DFT results

Compound & Space group & Theory & Atomic volume [A^3/atom] & expt. \\
\hline
tetragonal ordered Cd$_{0.5}$Hg$_{0.5}$O & I$\bar{4}$2d & B1WC & 16.7 & Cd0.5Hg0.5O (C2/m): volume = 15.04 Å³/atom (diffraction) \\